Computed values

## LiScTe<sub>2</sub> in R3m, #160, (11-20) surface plane, t<sub>film</sub> = 4.6 Å
PBEsol results
ionization potential: 5.64 eV

## Sc2InGaN4 in Pmm2
rev-vdW-DF2 results
remark: doubtful
hole mass (harmonic mean over directions): 0.566 m_e

## iron diantimonide in Pnnm, #58
PBE results
volume: 20.7 Å³ per atom
lab value: volume 20.32 Å³/atom (diffraction)

## Pd<sub>3</sub>PtGeSi<sub>3</sub> in Pm, #6
PET-MAD-S 1.6 (machine-learned potential) results
transverse speed of sound in a polycrystal: 2.669 km/s
elastic Debye temperature: 358.6 K